Simulation summary

YLiSe2 in R-3m, rhombohedral; DFT-HSE06; theoretical band gap 2.34 eV
InKBr2 in P4/mmm, tetragonal; DFT-HSE06; theoretical band gap 2.12 eV
Ga2Te5 in I4/m, tetragonal; DFT-HSE06; theoretical band gap 1.56 eV [experiment: Ga2Te5 (I4/m): smallest direct gap = 1.36 eV (film, optical absorption corrected for scattering)]
ZrPbF6 in Cmcm, orthorhombic; DFT-PBE; theoretical band gap 5.78 eV
ordered TlI0.5Br0.5 in I41/amd, tetragonal; DFT-r2SCAN; theoretical band gap 2.40 eV
K3WN3 in Cmcm; DFT-r2SCAN; theoretical band gap 1.85 eV
AuCuCs2S2 in C2/m, monoclinic; r2SCAN+rVV10; theoretical band gap 1.88 eV
Hg2Cu2Na4S5 in Fmm2, orthorhombic; DFT-r2SCAN; theoretical band gap 0.62 eV
Ce3B2N4 in Immm; DFT-r2SCAN; theoretical band gap 0.00 eV
Sc2S3-type Lu2Se3; DFT-HSE06; theoretical band gap 2.07 eV
BiLuTe3 in R3m, rhombohedral; DFT-HSE06; theoretical band gap 1.42 eV
AuAgF4 in Immm, orthorhombic; DFT-r2SCAN; theoretical band gap 1.80 eV
Sr3In2P4 in Pnnm; DD-RSH-CAM with spin-orbit coupling; theoretical band gap 1.42 eV
CoO2 in Pbcn, orthorhombic; r2SCAN+rVV10; theoretical band gap 0.00 eV
Cu3Li5S4 in Pm, monoclinic; r2SCANh; theoretical band gap 2.48 eV
LiCo2O4 in I41/amd; DFT-HSE06; theoretical band gap 2.32 eV